Relaxed structures from a DFT study of Ir on Sc's site in Sc2O3 (Ia-3)

They can include metastable forms and reference structures, such as a clean host or a free molecule. Learned potentials proposed many of the starting structures, and made any amorphous part.

A periodic cell (IrO48Sc31, charge +2, atomic moments summing to 1.9 μB), relaxed in r2SCAN with forces of up to 0.10 eV/Å left:
80
Lattice="0 0 -9.8336 0 9.8336 0 9.8336 0 0" pbc="T T T"
Sc 7.38 7.038 -9.832
O 3.408 1.248 -8.857
O 6.309 3.647 -8.9
O 1.387 6.246 -8.886
O 8.495 8.553 -8.894
O 8.892 1.399 -8.551
O 0.922 3.553 -8.554
O 6.192 0.953 -8.453
O 3.621 3.969 -8.45
O 5.82 6.346 -8.544
O 3.979 8.559 -8.46
O 8.529 5.869 -8.43
O 1.389 8.952 -8.377
Sc 4.941 2.498 -7.755
Sc 9.82 7.349 -7.703
Sc 2.106 4.918 -7.376
Sc 7.022 4.919 -7.377
Ir 2.848 9.832 -7.379
Sc 7.728 9.832 -7.377
Sc 9.82 2.484 -7.051
Sc 4.941 7.336 -7.001
O 1.387 0.88 -6.379
O 3.978 1.271 -6.298
O 8.53 3.966 -6.326
O 3.621 5.868 -6.302
O 6.192 8.88 -6.302
O 5.82 3.489 -6.211
O 0.922 6.283 -6.199
O 8.892 8.433 -6.204
O 8.493 1.28 -5.863
O 1.387 3.589 -5.868
O 6.308 6.188 -5.853
O 3.407 8.585 -5.898
Sc 2.458 2.105 -4.895
Sc 7.381 2.796 -4.925
Sc 4.909 4.91 -4.91
Sc 9.82 4.896 -4.914
Sc 2.413 6.991 -4.898
Sc 7.386 7.707 -4.915
Sc 4.96 9.807 -4.874
Sc 9.824 9.793 -4.9
O 6.31 1.272 -3.994
O 3.515 3.615 -3.99
O 8.444 6.199 -3.975
O 1.395 8.532 -3.957
O 0.95 1.394 -3.668
O 8.883 3.512 -3.638
O 3.968 6.313 -3.632
O 5.859 8.431 -3.624
O 3.639 0.935 -3.547
O 6.201 3.968 -3.534
O 1.28 5.838 -3.524
O 8.554 8.894 -3.526
Sc 4.917 2.469 -2.813
Sc 9.83 7.36 -2.794
Sc 2.12 0.001 -2.461
Sc 7.04 0.001 -2.461
Sc 2.81 4.916 -2.461
Sc 7.713 4.916 -2.462
Sc 9.83 2.474 -2.127
Sc 4.917 7.365 -2.109
O 8.553 0.942 -1.395
O 1.28 3.993 -1.397
O 6.201 5.863 -1.389
O 3.64 8.901 -1.374
O 5.859 1.405 -1.296
O 3.968 3.519 -1.289
O 8.882 6.32 -1.284
O 0.949 8.441 -1.254
O 1.396 1.304 -0.963
O 8.444 3.634 -0.946
O 3.515 6.218 -0.933
O 6.311 8.562 -0.927
Sc 4.96 0.026 -0.047
Sc 9.824 0.041 -0.023
Sc 7.386 2.128 -0.005
Sc 2.414 2.844 -0.02
Sc 4.909 4.924 -0.011
Sc 9.82 4.937 -0.008
Sc 2.458 7.727 -0.029

A periodic cell (IrO48Sc31, charge +4, atomic moments summing to 1.9 μB), relaxed in r2SCAN with forces of up to 0.32 eV/Å left:
80
Lattice="0 0 -9.8336 0 9.8336 0 9.8336 0 0" pbc="T T T"
O 6.314 3.647 -8.89
O 1.38 6.271 -8.868
O 8.509 8.552 -8.886
O 3.299 1.172 -8.758
O 8.883 1.391 -8.558
O 0.917 3.572 -8.565
O 5.824 6.35 -8.555
O 6.162 0.958 -8.452
O 3.622 3.921 -8.446
O 8.524 5.865 -8.429
O 3.959 8.577 -8.444
O 1.419 8.977 -8.34
Sc 4.973 2.522 -7.725
Sc 9.781 7.316 -7.686
Ir 2.822 0.002 -7.377
Sc 7.716 0 -7.378
Sc 2.112 4.916 -7.378
Sc 7.024 4.917 -7.377
Sc 9.781 2.519 -7.073
Sc 4.971 7.313 -7.027
O 1.417 0.858 -6.412
O 3.958 1.258 -6.308
O 8.525 3.968 -6.325
O 3.621 5.912 -6.31
O 6.161 8.876 -6.304
O 5.823 3.487 -6.199
O 0.914 6.261 -6.192
O 8.882 8.443 -6.198
O 3.293 8.662 -5.995
O 8.51 1.282 -5.87
O 1.38 3.562 -5.889
O 6.314 6.187 -5.864
Sc 5.007 0.011 -4.857
Sc 2.467 2.139 -4.867
Sc 7.388 2.795 -4.918
Sc 4.92 4.922 -4.909
Sc 9.81 4.886 -4.913
Sc 2.388 6.953 -4.885
Sc 7.385 7.69 -4.915
Sc 9.792 9.793 -4.871
O 6.327 1.27 -3.992
O 3.525 3.625 -3.987
O 8.45 6.195 -3.973
O 1.433 8.537 -3.993
O 0.966 1.39 -3.664
O 3.653 0.936 -3.559
O 8.883 3.507 -3.637
O 3.964 6.32 -3.637
O 5.868 8.441 -3.629
O 6.199 3.967 -3.537
O 1.285 5.838 -3.521
O 8.567 8.885 -3.518
Sc 4.929 2.473 -2.8
Sc 9.826 7.356 -2.78
Sc 2.142 0 -2.461
Sc 7.054 -0.001 -2.46
Sc 2.824 4.915 -2.461
Sc 7.706 4.917 -2.461
Sc 9.826 2.479 -2.143
Sc 4.928 7.36 -2.121
O 8.568 0.95 -1.405
O 1.285 3.995 -1.4
O 6.199 5.866 -1.385
O 3.652 8.898 -1.363
O 5.866 1.394 -1.291
O 3.965 3.514 -1.284
O 8.884 6.326 -1.286
O 0.967 8.443 -1.257
O 8.45 3.638 -0.951
O 1.432 1.295 -0.928
O 3.523 6.21 -0.935
O 6.326 8.563 -0.928
Sc 2.469 7.698 -0.05
Sc 5.004 9.825 -0.064
Sc 9.792 0.039 -0.049
Sc 7.386 2.143 -0.007
Sc 2.388 2.878 -0.039
Sc 4.921 4.914 -0.013
Sc 9.809 4.947 -0.009
Sc 7.389 7.037 -0.005

A periodic cell (IrO48Sc31, charge -2), relaxed in r2SCAN with forces of up to 0.20 eV/Å left:
80
Lattice="0 0 -9.8336 0 9.8336 0 9.8336 0 0" pbc="T T T"
Sc 4.865 0.013 -9.768
Sc 9.81 4.927 -9.816
Sc 4.895 4.954 -9.812
Sc 7.376 7.03 -9.803
O 3.652 1.421 -9.078
O 6.292 3.647 -8.902
O 1.378 6.221 -8.912
O 8.437 8.554 -8.896
O 8.864 1.413 -8.571
O 0.922 3.518 -8.552
O 1.214 9.077 -8.636
O 5.862 6.328 -8.517
O 3.877 8.301 -8.471
O 6.207 0.932 -8.421
O 3.604 4.021 -8.448
O 8.555 5.871 -8.431
Sc 4.865 2.433 -7.73
Sc 0.119 7.477 -7.687
Sc 2.074 4.903 -7.382
Sc 7.035 4.93 -7.37
Sc 7.732 9.827 -7.386
Ir 2.473 9.051 -7.089
Sc 0.031 2.387 -7.041
Sc 4.888 7.388 -6.951
O 1.309 0.792 -6.282
O 8.565 3.931 -6.334
O 3.601 5.817 -6.299
O 6.23 8.908 -6.321
O 5.901 3.566 -6.216
O 0.852 6.189 -6.222
O 8.865 8.417 -6.197
O 4.111 1.566 -6.083
O 8.459 1.27 -5.864
O 1.394 3.546 -5.873
O 6.3 6.208 -5.828
O 3.741 8.49 -5.505
Sc 2.505 2.054 -4.952
Sc 2.394 7.061 -5.01
Sc 4.982 0.097 -4.947
Sc 7.376 2.806 -4.938
Sc 4.894 4.906 -4.916
Sc 9.829 4.865 -4.924
Sc 7.363 7.725 -4.902
Sc 0.041 9.769 -4.931
O 3.505 3.622 -3.967
O 8.427 6.179 -3.985
O 6.365 1.315 -3.925
O 1.379 8.521 -3.927
O 0.933 1.379 -3.641
O 8.868 3.513 -3.632
O 1.276 5.841 -3.558
O 3.982 6.294 -3.62
O 5.886 8.456 -3.604
O 3.647 0.95 -3.485
O 6.197 3.982 -3.521
O 8.539 8.867 -3.501
Sc 4.915 2.469 -2.785
Sc 9.824 7.353 -2.817
Sc 2.105 0.007 -2.465
Sc 2.805 4.938 -2.48
Sc 7.705 4.921 -2.455
Sc 7.01 9.821 -2.438
Sc 0.003 2.474 -2.132
Sc 4.899 7.393 -2.118
O 8.51 0.994 -1.436
O 1.271 4.006 -1.409
O 6.194 5.868 -1.384
O 3.611 8.899 -1.361
O 5.834 1.377 -1.267
O 3.987 3.576 -1.301
O 8.879 6.308 -1.287
O 0.901 8.443 -1.326
O 1.368 1.314 -0.985
O 8.422 3.642 -0.941
O 3.503 6.229 -0.945
O 6.293 8.54 -0.907
Sc 9.773 0.03 -0.082
Sc 7.339 2.127 0.001
Sc 2.465 2.815 -0.017
Sc 2.411 7.746 -0.01

A periodic cell (IrO48Sc31, charge -4), relaxed in r2SCAN with forces of up to 0.32 eV/Å left:
80
Lattice="0 0 -9.8336 0 9.8336 0 9.8336 0 0" pbc="T T T"
Sc 2.461 2.816 -9.833
Sc 4.894 4.942 -9.809
Sc 9.814 4.94 -9.821
Sc 7.35 7.033 -9.789
Sc 2.53 7.802 -9.657
O 3.673 1.435 -9.114
O 1.36 6.206 -8.954
O 6.292 3.63 -8.901
O 8.413 8.55 -8.895
O 4.317 8.355 -8.766
O 8.874 1.416 -8.57
O 0.918 3.54 -8.551
O 5.859 6.261 -8.508
O 1.19 9.032 -8.547
O 6.231 0.966 -8.444
O 3.595 4.019 -8.444
O 8.529 5.835 -8.443
Sc 4.854 2.413 -7.739
Sc 0.106 7.445 -7.669
Sc 7.707 0 -7.381
Sc 2.064 4.946 -7.374
Sc 7.003 4.933 -7.356
Sc 0.004 2.445 -7.028
Sc 4.76 7.434 -7.028
Ir 2.378 8.761 -6.961
O 1.262 1.076 -6.312
O 8.527 3.96 -6.293
O 6.19 8.929 -6.33
O 5.879 3.553 -6.211
O 3.592 5.725 -6.25
O 0.767 6.142 -6.211
O 8.817 8.407 -6.217
O 4.085 1.54 -6.1
O 8.431 1.264 -5.877
O 1.388 3.639 -5.835
O 6.277 6.219 -5.831
O 3.725 8.419 -5.443
Sc 0.179 9.717 -5.075
Sc 4.937 0.078 -4.954
Sc 2.473 2.093 -4.971
Sc 2.355 7.012 -5.006
Sc 7.364 2.791 -4.945
Sc 4.898 4.93 -4.905
Sc 9.804 4.867 -4.888
Sc 7.336 7.734 -4.922
O 6.333 1.31 -3.964
O 8.396 6.19 -3.953
O 3.501 3.641 -3.949
O 1.386 8.497 -3.874
O 0.941 1.358 -3.639
O 8.85 3.487 -3.615
O 3.992 6.284 -3.578
O 5.882 8.464 -3.618
O 3.632 0.965 -3.495
O 6.2 3.972 -3.511
O 1.246 5.833 -3.514
O 8.565 8.88 -3.55
Sc 4.902 2.471 -2.805
Sc 9.816 7.386 -2.783
Sc 7.059 0.001 -2.493
Sc 2.805 4.955 -2.451
Sc 2.098 9.823 -2.452
Sc 7.698 4.918 -2.447
Sc 0.017 2.447 -2.136
Sc 4.893 7.412 -2.104
O 8.547 0.973 -1.427
O 1.273 3.986 -1.409
O 6.187 5.863 -1.377
O 3.626 8.925 -1.41
O 5.913 1.437 -1.327
O 3.98 3.57 -1.301
O 8.856 6.315 -1.274
O 0.916 8.446 -1.277
O 1.374 1.307 -0.959
O 6.376 8.558 -0.998
O 8.433 3.638 -0.95
O 3.513 6.234 -0.91
Sc 9.802 0.004 -0.04
Sc 4.93 0.051 -0.013
Sc 7.369 2.134 -0.003

A periodic cell (IrO48Sc31, charge -3, atomic moments summing to 0.9 μB), relaxed in r2SCAN with forces of up to 0.25 eV/Å left:
80
Lattice="0 0 -9.8336 0 9.8336 0 9.8336 0 0" pbc="T T T"
Sc 4.887 0.017 -9.798
Sc 4.893 4.942 -9.812
Sc 9.812 4.931 -9.818
Sc 7.364 7.023 -9.797
Sc 2.463 7.773 -9.772
O 3.661 1.426 -9.101
O 6.288 3.633 -8.901
O 1.374 6.212 -8.93
O 8.42 8.546 -8.894
O 8.864 1.41 -8.569
O 0.916 3.525 -8.552
O 4.086 8.353 -8.618
O 1.201 9.034 -8.586
O 5.858 6.293 -8.514
O 6.215 0.942 -8.432
O 3.597 4.015 -8.448
O 8.538 5.842 -8.439
Sc 4.855 2.417 -7.736
Sc 0.114 7.458 -7.67
Sc 2.066 4.912 -7.378
Sc 7.014 4.926 -7.364
Sc 7.717 9.827 -7.384
Sc 0.01 2.416 -7.03
Sc 4.84 7.403 -6.983
Ir 2.429 8.869 -7.003
O 1.265 0.969 -6.3
O 8.538 3.946 -6.308
O 3.597 5.77 -6.283
O 6.21 8.911 -6.324
O 5.882 3.554 -6.214
O 0.806 6.154 -6.217
O 8.838 8.411 -6.204
O 4.092 1.541 -6.095
O 8.429 1.265 -5.868
O 1.387 3.597 -5.853
O 6.287 6.211 -5.83
O 3.747 8.431 -5.459
Sc 2.479 2.07 -4.966
Sc 2.366 7.031 -5.012
Sc 0.1 9.756 -5.004
Sc 4.957 0.084 -4.947
Sc 7.363 2.798 -4.939
Sc 4.891 4.913 -4.91
Sc 9.812 4.862 -4.902
Sc 7.351 7.726 -4.907
O 3.5 3.627 -3.962
O 8.409 6.182 -3.966
O 6.344 1.308 -3.941
O 1.376 8.511 -3.905
O 0.931 1.366 -3.635
O 8.854 3.495 -3.62
O 3.985 6.282 -3.6
O 5.885 8.457 -3.607
O 3.634 0.954 -3.494
O 6.194 3.973 -3.514
O 1.257 5.835 -3.535
O 8.551 8.875 -3.525
Sc 4.903 2.465 -2.794
Sc 9.817 7.367 -2.801
Sc 2.803 4.941 -2.469
Sc 2.098 9.831 -2.462
Sc 7.029 9.824 -2.46
Sc 7.699 4.914 -2.449
Sc 0.004 2.457 -2.129
Sc 4.896 7.394 -2.115
O 8.526 0.975 -1.426
O 1.269 3.992 -1.41
O 6.189 5.859 -1.381
O 3.616 8.905 -1.395
O 5.868 1.399 -1.296
O 3.98 3.571 -1.302
O 8.867 6.308 -1.281
O 0.91 8.44 -1.3
O 1.367 1.304 -0.97
O 8.424 3.635 -0.941
O 3.505 6.228 -0.93
O 6.325 8.542 -0.944
Sc 9.787 0.012 -0.052
Sc 7.348 2.124 -0.002
Sc 2.46 2.812 -0.009

A periodic cell (IrO48Sc31, charge -1, atomic moments summing to 1 μB), relaxed in r2SCAN with forces of up to 0.15 eV/Å left:
80
Lattice="0 0 -9.8336 0 9.8336 0 9.8336 0 0" pbc="T T T"
Sc 4.878 0.011 -9.78
Sc 7.347 2.118 -9.829
Sc 4.903 4.931 -9.819
Sc 9.817 4.918 -9.826
Sc 7.37 7.028 -9.82
O 3.655 1.418 -9.097
O 6.29 3.632 -8.897
O 1.38 6.221 -8.893
O 8.437 8.549 -8.899
O 8.879 1.404 -8.56
O 1.221 8.974 -8.553
O 0.921 3.526 -8.549
O 5.855 6.322 -8.529
O 3.885 8.35 -8.469
O 6.212 0.924 -8.424
O 3.608 4.013 -8.441
O 8.544 5.864 -8.428
Sc 4.863 2.415 -7.735
Sc 0.028 7.399 -7.711
Sc 2.087 4.904 -7.377
Sc 7.016 4.909 -7.372
Sc 7.734 9.829 -7.378
Ir 2.55 9.319 -7.14
Sc 0.013 2.425 -7.035
Sc 4.916 7.378 -6.978
O 1.273 0.871 -6.288
O 8.548 3.953 -6.323
O 3.603 5.854 -6.308
O 6.232 8.896 -6.312
O 5.864 3.536 -6.21
O 0.882 6.241 -6.209
O 8.885 8.421 -6.199
O 4.035 1.453 -6.14
O 8.447 1.278 -5.858
O 1.389 3.582 -5.861
O 6.305 6.199 -5.839
O 3.692 8.497 -5.593
Sc 2.417 7.035 -4.957
Sc 4.978 0.073 -4.929
Sc 2.489 2.073 -4.937
Sc 7.37 2.807 -4.93
Sc 4.899 4.905 -4.92
Sc 9.826 4.885 -4.917
Sc 7.371 7.72 -4.903
Sc 0.021 9.793 -4.919
O 3.514 3.621 -3.979
O 8.431 6.187 -3.975
O 6.352 1.309 -3.937
O 1.385 8.53 -3.943
O 0.94 1.382 -3.633
O 8.874 3.516 -3.631
O 3.971 6.298 -3.626
O 5.877 8.45 -3.614
O 3.645 0.947 -3.494
O 6.196 3.984 -3.524
O 1.279 5.849 -3.542
O 8.542 8.875 -3.508
Sc 4.92 2.464 -2.785
Sc 9.824 7.361 -2.807
Sc 2.111 0.008 -2.458
Sc 2.805 4.924 -2.475
Sc 7.709 4.916 -2.454
Sc 7.016 9.822 -2.439
Sc -0.001 2.469 -2.125
Sc 4.909 7.385 -2.118
O 8.526 0.967 -1.413
O 1.272 3.998 -1.408
O 6.195 5.86 -1.387
O 3.618 8.885 -1.368
O 5.852 1.378 -1.274
O 3.984 3.568 -1.305
O 8.883 6.307 -1.284
O 0.916 8.444 -1.303
O 1.368 1.304 -0.962
O 8.428 3.633 -0.937
O 3.508 6.216 -0.943
O 6.299 8.536 -0.922
Sc 9.789 0.032 -0.055
Sc 2.466 2.818 -0.014
Sc 2.433 7.721 -0.026

A periodic cell (IrO48Sc31, charge +1, atomic moments summing to 1 μB), relaxed in r2SCAN with forces of up to 0.15 eV/Å left:
80
Lattice="0 0 -9.8336 0 9.8336 0 9.8336 0 0" pbc="T T T"
Sc 7.373 2.11 -9.829
Sc 4.907 4.908 -9.831
Sc 9.817 4.923 -9.83
Sc 7.372 7.025 -9.825
O 3.405 1.244 -8.862
O 6.302 3.629 -8.888
O 1.385 6.212 -8.888
O 8.476 8.543 -8.89
O 8.887 1.39 -8.54
O 0.918 3.535 -8.542
O 5.826 6.323 -8.537
O 3.991 8.496 -8.499
O 6.188 0.94 -8.439
O 3.617 3.959 -8.436
O 8.53 5.86 -8.427
O 1.367 8.898 -8.409
Sc 4.917 2.462 -7.727
Sc 0.001 7.357 -7.708
Sc 2.101 4.911 -7.369
Sc 7.014 4.912 -7.37
Ir 2.821 9.825 -7.371
Sc 7.725 9.825 -7.37
Sc 0.001 2.462 -7.032
Sc 4.918 7.359 -7.014
O 1.366 0.921 -6.334
O 8.53 3.962 -6.315
O 3.617 5.865 -6.301
O 6.189 8.879 -6.3
O 3.992 1.32 -6.243
O 5.826 3.499 -6.203
O 0.918 6.288 -6.196
O 8.887 8.428 -6.2
O 8.475 1.276 -5.852
O 1.385 3.609 -5.85
O 6.301 6.193 -5.85
O 3.405 8.576 -5.878
Sc 2.458 2.1 -4.898
Sc 7.372 2.795 -4.917
Sc 4.908 4.912 -4.909
Sc 9.816 4.897 -4.911
Sc 2.416 6.994 -4.9
Sc 7.373 7.711 -4.909
Sc 4.929 9.819 -4.9
Sc 9.832 9.8 -4.908
O 6.303 1.273 -3.983
O 3.518 3.618 -3.978
O 8.433 6.197 -3.969
O 1.385 8.528 -3.956
O 0.937 1.385 -3.645
O 8.881 3.509 -3.628
O 3.963 6.31 -3.626
O 5.849 8.43 -3.621
O 3.629 0.931 -3.528
O 6.198 3.967 -3.525
O 1.275 5.838 -3.516
O 8.544 8.893 -3.522
Sc 4.912 2.456 -2.804
Sc 9.823 7.363 -2.793
Sc 2.805 4.909 -2.453
Sc 7.712 4.909 -2.454
Sc 2.107 9.828 -2.453
Sc 7.023 9.828 -2.453
Sc 9.822 2.457 -2.113
Sc 4.912 7.364 -2.102
O 8.543 0.929 -1.383
O 1.275 3.98 -1.39
O 6.198 5.851 -1.383
O 3.63 8.891 -1.377
O 5.848 1.393 -1.284
O 3.963 3.509 -1.279
O 8.88 6.309 -1.279
O 0.937 8.436 -1.263
O 1.385 1.294 -0.95
O 8.433 3.623 -0.937
O 3.518 6.201 -0.93
O 6.303 8.548 -0.923
Sc 4.929 0.002 -0.006
Sc 9.832 0.021 -0.001
Sc 2.417 2.827 -0.003
Sc 2.458 7.72 -0.012

A periodic cell (IrO48Sc31, charge +3, atomic moments summing to 2.8 μB), relaxed in r2SCAN with forces of up to 0.15 eV/Å left:
80
Lattice="0 0 -9.8336 0 9.8336 0 9.8336 0 0" pbc="T T T"
O 6.312 3.648 -8.894
O 1.384 6.255 -8.878
O 8.508 8.554 -8.89
O 3.318 1.222 -8.8
O 8.891 1.395 -8.554
O 0.917 3.564 -8.56
O 6.178 0.957 -8.454
O 5.82 6.35 -8.549
O 3.62 3.938 -8.45
O 8.528 5.873 -8.428
O 3.983 8.582 -8.449
O 1.432 8.959 -8.35
Sc 4.963 2.513 -7.744
Sc 9.807 7.334 -7.694
Ir 2.862 0.002 -7.375
Sc 7.728 -0.001 -7.378
Sc 2.106 4.916 -7.378
Sc 7.03 4.917 -7.378
Sc 9.805 2.501 -7.063
Sc 4.96 7.321 -7.01
O 1.431 0.878 -6.403
O 3.983 1.255 -6.304
O 8.528 3.962 -6.326
O 3.62 5.893 -6.306
O 6.177 8.876 -6.303
O 5.82 3.487 -6.206
O 0.915 6.268 -6.197
O 8.889 8.437 -6.201
O 3.316 8.612 -5.954
O 8.508 1.279 -5.866
O 1.384 3.579 -5.878
O 6.312 6.186 -5.861
Sc 2.458 2.128 -4.877
Sc 7.386 2.793 -4.921
Sc 4.915 4.92 -4.907
Sc 9.812 4.89 -4.91
Sc 2.389 6.971 -4.889
Sc 7.39 7.695 -4.914
Sc 4.984 9.814 -4.861
Sc 9.816 9.788 -4.887
O 6.313 1.266 -3.998
O 3.522 3.622 -3.988
O 8.445 6.196 -3.971
O 1.408 8.533 -3.962
O 0.958 1.393 -3.673
O 3.646 0.932 -3.56
O 8.877 3.508 -3.637
O 3.96 6.317 -3.635
O 5.864 8.432 -3.626
O 6.197 3.965 -3.537
O 1.277 5.836 -3.524
O 8.558 8.892 -3.526
Sc 4.921 2.472 -2.805
Sc 9.828 7.358 -2.788
Sc 2.128 0 -2.462
Sc 7.05 0 -2.46
Sc 2.808 4.915 -2.461
Sc 7.705 4.917 -2.461
Sc 9.829 2.476 -2.135
Sc 4.92 7.362 -2.117
O 8.559 0.943 -1.396
O 1.276 3.998 -1.398
O 6.196 5.869 -1.385
O 3.645 8.902 -1.361
O 5.864 1.404 -1.294
O 3.961 3.516 -1.286
O 8.879 6.325 -1.285
O 0.959 8.441 -1.249
O 1.406 1.299 -0.961
O 8.445 3.637 -0.952
O 3.52 6.213 -0.934
O 6.312 8.567 -0.923
Sc 4.983 0.021 -0.06
Sc 9.817 0.044 -0.034
Sc 7.391 2.138 -0.007
Sc 2.388 2.86 -0.035
Sc 4.915 4.916 -0.015
Sc 9.812 4.942 -0.011
Sc 7.388 7.04 -0.002
Sc 2.46 7.708 -0.041

A periodic cell (IrO48Sc31, charge -3, atomic moments summing to 0.9 μB), relaxed in r2SCAN with forces of up to 0.23 eV/Å left:
80
Lattice="0 0 -9.8336 0 9.8336 0 9.8336 0 0" pbc="T T T"
Sc 2.387 2.733 -9.771
Sc 0.001 4.906 -9.829
Sc 4.888 4.885 -9.824
Sc 7.356 6.977 -9.82
Sc 2.46 7.691 -9.821
Sc 4.958 9.795 -9.814
O 3.621 1.294 -8.907
O 6.28 3.624 -8.914
O 1.383 6.168 -8.904
Ir 0.409 0.396 -8.782
O 8.182 8.358 -8.695
O 8.72 1.741 -8.584
O 6.223 0.933 -8.458
O 0.949 3.591 -8.513
O 5.825 6.258 -8.531
O 4.045 8.448 -8.528
O 3.629 3.959 -8.411
O 8.534 5.758 -8.45
O 1.446 8.627 -8.209
Sc 4.951 2.439 -7.733
Sc 9.745 7.361 -7.718
Sc 7.821 0.044 -7.439
Sc 2.815 0.074 -7.381
Sc 2.102 4.921 -7.376
Sc 7.033 4.871 -7.376
Sc 0.12 2.351 -7.031
Sc 4.955 7.401 -7.015
O 8.548 3.975 -6.283
O 3.645 5.854 -6.305
O 6.243 8.914 -6.291
O 4.021 1.412 -6.185
O 5.873 3.512 -6.197
O 0.93 6.278 -6.205
O 1.408 0.869 -6.079
O 8.923 8.395 -6.123
O 8.508 1.285 -5.816
O 1.433 3.602 -5.836
O 6.331 6.194 -5.85
O 3.566 8.527 -5.831
Sc 7.421 2.791 -4.911
Sc 0.007 4.884 -4.924
Sc 4.927 4.911 -4.916
Sc 2.457 7.02 -4.932
Sc 7.392 7.728 -4.909
Sc 0.014 9.804 -4.865
Sc 4.931 9.822 -4.921
Sc 2.47 2.079 -4.837
O 6.306 1.282 -3.992
O 3.545 3.635 -3.954
O 8.449 6.184 -3.987
O 1.401 8.514 -3.984
O 0.936 1.374 -3.579
O 8.915 3.521 -3.624
O 3.981 6.298 -3.626
O 5.844 8.416 -3.634
O 3.63 0.91 -3.497
O 6.217 3.962 -3.527
O 1.304 5.819 -3.535
O 8.548 8.852 -3.48
Sc 4.905 2.434 -2.805
Sc 0.035 7.356 -2.776
Sc 7.736 4.919 -2.468
Sc 7.036 9.832 -2.453
Sc 2.805 4.901 -2.43
Sc 2.068 9.786 -2.372
Sc 9.828 2.412 -2.073
Sc 4.921 7.367 -2.104
O 8.408 1.111 -1.568
O 1.296 3.991 -1.363
O 6.175 5.814 -1.413
O 3.67 8.883 -1.373
O 5.769 1.344 -1.312
O 3.969 3.503 -1.28
O 8.876 6.31 -1.288
O 1.108 8.246 -1.343
O 1.43 1.316 -0.998
O 8.421 3.685 -0.957
O 6.329 8.507 -0.963
O 3.531 6.188 -0.927
Sc 7.334 2.134 -0.108

A periodic cell (IrO48Sc31, charge -2), relaxed in r2SCAN:
80
Lattice="0 0 -9.8336 0 9.8336 0 9.8336 0 0" pbc="T T T"
Ir 9.822 0 -9.83
Sc 2.429 2.773 -9.83
O 3.51 1.286 -8.894
O 6.247 3.636 -8.925
O 1.393 6.19 -8.9
O 8.396 8.582 -8.867
O 5.874 6.311 -8.556
O 6.131 0.892 -8.456
O 0.945 3.53 -8.543
O 8.544 5.858 -8.458
O 4.003 8.446 -8.536
O 1.309 8.867 -8.466
O 3.613 3.968 -8.448
O 8.413 1.942 -8.198
Sc 9.822 7.418 -7.768
Sc 4.91 2.445 -7.74
Sc 2.789 0 -7.4
Sc 7.761 0.12 -7.42
Sc 2.103 4.918 -7.385
Sc 7.034 4.88 -7.402
Sc 9.826 2.489 -6.999
Sc 4.945 7.393 -7.038
O 1.291 0.946 -6.315
O 8.532 4.031 -6.253
O 3.639 5.853 -6.33
O 6.228 8.921 -6.319
O 3.971 1.393 -6.205
O 5.852 3.517 -6.215
O 0.93 6.318 -6.238
O 8.899 8.462 -6.231
O 6.316 6.2 -5.876
O 3.544 8.539 -5.875
O 1.414 3.644 -5.841
O 8.471 1.294 -5.73
Sc 7.388 7.74 -4.953
Sc 2.448 2.086 -4.897
Sc 7.385 2.81 -4.903
Sc 0 4.914 -4.923
Sc 4.919 4.914 -4.926
Sc 2.451 7.017 -4.949
Sc 0.002 9.83 -4.923
Sc 4.919 9.83 -4.926
O 1.37 8.533 -4.113
O 6.292 1.288 -3.975
O 3.522 3.625 -3.978
O 8.42 6.182 -4.008
O 0.938 1.369 -3.616
O 8.904 3.509 -3.61
O 1.303 5.8 -3.592
O 3.981 6.307 -3.635
O 5.864 8.432 -3.646
O 3.608 0.906 -3.531
O 6.195 3.973 -3.521
O 8.544 8.882 -3.532
Sc 0.006 7.339 -2.851
Sc 4.891 2.431 -2.81
Sc 2.799 4.938 -2.451
Sc 7.73 4.909 -2.464
Sc 7.042 9.826 -2.45
Sc 2.076 9.717 -2.432
Sc 0.008 2.407 -2.08
Sc 4.925 7.381 -2.113
O 1.399 7.914 -1.634
O 8.52 0.959 -1.383
O 1.287 3.965 -1.39
O 6.216 5.856 -1.403
O 3.7 8.93 -1.397
O 5.828 1.378 -1.312
O 3.958 3.513 -1.293
O 8.89 6.296 -1.306
O 1.425 1.236 -0.974
O 8.439 3.638 -0.951
O 6.323 8.537 -0.957
O 3.579 6.19 -0.932
Sc 7.375 2.125 -0.002
Sc 4.915 4.913 -0.008
Sc 9.832 4.912 -0.007
Sc 7.401 7.048 -0.02
Sc 2.461 7.701 -0.013
Sc 4.916 9.828 -0.009
